DFT results

r2SCAN meta-GGA run on GaAl₂N₂As (space group #156), neutral nitrogen-on-arsenic antisite (site 2 of 2), supercell size: 48 atoms finished: density of states within about 0.4 eV of the Fermi level = 0.070 states/eV per atom
HSE06 hybrid DFT run on LaCoGa₆ (space group #123) finished: density of states within about 0.4 eV of the Fermi level = 0.275 states/eV per atom
r2SCAN meta-GGA run on TiFeCoGa (space group #216), (110) slab, 8.1 Å thick (remark: doubtful) finished: net magnetic moment = 0.3 μB/atom
PET-MAD-S 1.6 (machine-learned potential) run on B19 WIr finished: volume = 15 Å³/atom; vs experimental value: volume = 14.78 Å³/atom (diffraction)